Formula	Space group	Case	Functional	Result	observed
VWS2Se2	P3m1	on the lattice of TaWS2Se2	LDA	DOS near EF (about ±0.2 eV) 0.493 states/eV per atom; spin polarization near the Fermi level -20.83 %; max. atomic spin moment ms 0.384 μB	-
BaLaFe4O7	P63mc	-	r2SCAN	net magnetic moment μ 0.59 μ_B/atom	-
cubic antiperovskite Na3OI	-	-	PBE	a-axis lattice constant 4.739 Å; density 3.306 g/cc; average nearest-neighbor distance ⟨dNN⟩ 2.566 Å; shortest center-to-vertex distance in the Na coordination polyhedron 2.369 Å; longest Na bond length in the first coordination shell 2.369 Å	a = 4.689 Å (295 K, powder X-ray diffraction)
NaAg2PS4	I-42m	-3.6% uniaxial strain along [001]	PBEsol	calculated energy band gap 1.60 eV	-
cubic perovskite PTO	-	initial space group: Pm-3m	SCAN	volume per atom 12.2 A^3/atom	PbTiO3 (P4mm): volume 12.62 Å³/atom (298 K, diffraction)
ordered PtSi0.25Ge0.75	Pm	+1% equibiaxial strain in (100)	r2SCAN	DOS near EF (about ±0.2 eV) 0.245 states/eV per atom; strain energy per atom 2.263 meV per atom; average of the two in-plane principal stresses (tension taken as positive) 2.157 GPa	-
ordered W0.75Mo0.25Se2	Pmm2	+3% equibiaxial strain in (010)	PBE+D3(BJ)	calculated minimum direct band gap 1.131 eV	-
stannite-type Cu2CoSiS4	-	pressure: 5 GPa	TPSS	net magnetic moment μ 0.00 μ_B/atom	-